RbBaScSi3O9 (P21/c): theory against experiment

### Volume
| source | value | notes |
|---|---|---|
| DFT-r2SCAN | 14.1 Å³/atom | calculated |
| experiment | 14.05 Å³/atom | diffraction |